DFT-r2SCAN predicts that MnBaSb2 [No. 139] (at 4 GPa) has a volume of 28 Å^3/atom. Measurements on MnBaSb2 (I4/mmm) at ambient pressure find a volume of 31.22 Å³/atom (diffraction). DFT-PBEsol predicts that SnZrBa2O6 [No. 123] (+1.2% biaxial strain in the (110) plane) has a static k value of 34. DFT-PBE gives NiPtRu2Ge4 [No. 6] (+1.6% biaxial strain in the (001) plane, other dimensions held) an E_strain of 8.250 meV/atom and an average in-plane stress (σxx + σyy)/2 (tensile > 0) of 5.469 GPa. PET-OMAD-S+D3(BJ) (machine-learned potential) predicts that In3GaSe4 [P3m1] (-0.5% uniaxial strain along [0001]) (remark: without LO-TO splitting) has a highest-frequency Γ mode without LO–TO splitting of 261 cm^-1. DFT-PBEsol gives Mo3W [No. 123] a cell parameter a of 3.134 angstrom, a lattice parameter c of 6.275 angstrom, a D_calc of 12.71 g cm⁻³, a nearest-neighbor distance averaged over all atoms of 2.714 angstrom, a distance from tungsten to the closest atom in its first coordination shell of 2.718 angstrom and a longest W bond length in the first coordination shell of 2.718 angstrom. CHGNet 0.3.0 (machine-learned potential) gives NbVO4 [No. 113] (-2.4% biaxial strain in the (110) plane) an E_strain of 17.19 meV/atom and an average in-plane stress (σxx + σyy)/2 (tensile > 0) of -10.68 GPa. DFT (LDA) predicts that HfSnSiO6 [No. 3] (+3% uniaxial strain along [010]) has a calculated VBM–CBM gap of 3.4 eV. WC gives rock salt InAs [No. 225] (+1.6% uniaxial strain along [110]) a calculated VBM–CBM gap of 0.0 eV. Experimentally, unstrained InAs (zinc blende, F-43m) has a band gap of 0.42 eV.